formula & symmetry & case & method & remark & result & lab value \\
\hline
MgCo5Ga4 & P4/mmm & (110) surface plane, 4.1 Å film & hybrid DFT (HSE06) & - & density of states within about 0.2 eV of the Fermi level 0.244 states/eV per atom; spin polarisation near the Fermi level 57.92 %; largest spin moment on one atom 1.876 μB & - \\
TaCo2Ni & I-4m2 & (100) surface plane, 5.4 Å film & DFT (r2SCAN) & - & density of states within about 0.2 eV of the Fermi level 0.932 states/eV per atom; spin polarisation near the Fermi level -20.68 %; largest spin moment on one atom 1.950 μB & - \\
CaGa4 & C2/m & (010) surface, 9.1 Å film & r²SCAN+SOC & - & density of states within about 0.2 eV of the Fermi level 0.341 states/eV per atom & - \\
Pd3Se2 & Cmcm & (100) surface plane, 7.1 Å film & HISS & doubtful & density of states within about 0.2 eV of the Fermi level 0.384 states/eV per atom & - \\
ScPtPdIn & F-43m & (110) surface plane, 4.6 Å film & r²SCAN+SOC & doubtful & density of states within about 0.2 eV of the Fermi level 0.523 states/eV per atom & - \\
Ca4Mg & P-421c & (110) surface plane, 19.9 Å film & vdW-DF2 & - & density of states within about 0.2 eV of the Fermi level 1.247 states/eV per atom & - \\
HfTi2Si2 & P4/mbm & - & DFT-PBEsol & - & density of states within about 0.2 eV of the Fermi level 0.757 states/eV per atom & - \\
Hf2CN & P4/nmm & - & HSE03+SOC & - & density of states within about 0.2 eV of the Fermi level 0.158 states/eV per atom & - \\
Co3Ga4 & R-3m & (0001) surface plane, 19.2 Å film & v2-sregTM & - & density of states within about 0.2 eV of the Fermi level 0.695 states/eV per atom & - \\
YSc2Pd4Zn & R-3m & (11-20) surface, 6.8 Å film & HISS & - & density of states within about 0.2 eV of the Fermi level 0.469 states/eV per atom & - \\
NaCl-type PuBi & - & - & DFT (LDA) & not the ground state & density of states within about 0.2 eV of the Fermi level 5.192 states/eV per atom; mean Fermi velocity 0.590 10⁵ m/s; spin polarisation near the Fermi level 96.85 %; largest spin moment on one atom 5.046 μB & ordered moment 0.5 μB (for Pu) \\
LaIrRhSb2 & P4/nmm & (100) surface, 9.1 Å film & hybrid DFT (HSE06) & - & density of states within about 0.2 eV of the Fermi level 0.407 states/eV per atom & - \\
V4AuSiC2 & P-6m2 & - & DFT (r2SCAN) & - & density of states within about 0.2 eV of the Fermi level 0.648 states/eV per atom & - \\
Mg4NiCu2 & R-3m & (0001) surface, 21.0 Å film & DFT (LDA) & - & density of states within about 0.2 eV of the Fermi level 0.435 states/eV per atom & - \\
Hf2IrCo2 & - & slab model of the (100) surface, about 10 Å thick (on the ordered crystal's own axes), with Fe for the outermost Co & DFT-PBEsol & - & density of states within about 0.2 eV of the Fermi level 1.015 states/eV per atom; spin polarisation near the Fermi level -27.44 %; largest spin moment on one atom 2.701 μB & - \\
W2SeTe3 & Pm & - & DFT (LDA) & - & density of states within about 0.2 eV of the Fermi level 0.223 states/eV per atom & - \\
SrPt4Ga2 & P42/mnm & (001) surface plane, 8.0 Å film & r²SCAN+SOC & doubtful & density of states within about 0.2 eV of the Fermi level 0.408 states/eV per atom & - \\
Sc5GeTe5 & C2/m & (100) surface plane, 12.1 Å film & DFT-PBEsol & - & density of states within about 0.2 eV of the Fermi level 0.368 states/eV per atom & - \\
Ta2CSb2 & R-3m & 2D form, 2 layers & r²SCAN+rVV10 & - & density of states within about 0.2 eV of the Fermi level 0.405 states/eV per atom & - \\
Ti2RhN & R-3m & (11-20) surface, 5.8 Å film & hybrid DFT (HSE06) & - & density of states within about 0.2 eV of the Fermi level 0.565 states/eV per atom & - \\
YRu4P2 & P42/mnm & (001) surface plane, 5.6 Å film & HSE12s & - & density of states within about 0.2 eV of the Fermi level 0.658 states/eV per atom & - \\
Y2TeSe & P4mm & - & vdW-DF3-opt1 & - & density of states within about 0.2 eV of the Fermi level 0.484 states/eV per atom; mean Fermi velocity 5.596 10⁵ m/s & - \\
Hf4Ru3Ir & - & slab model of the (100) surface, about 11 Å thick ({110} on the underlying cubic axes), with Fe for the outermost Ru & DFT (r2SCAN) & - & density of states within about 0.2 eV of the Fermi level 0.350 states/eV per atom; spin polarisation near the Fermi level -19.15 %; largest spin moment on one atom 2.523 μB & - \\
YCoSi & P4/nmm & - & DFT (LDA) & - & density of states within about 0.2 eV of the Fermi level 0.789 states/eV per atom & - \\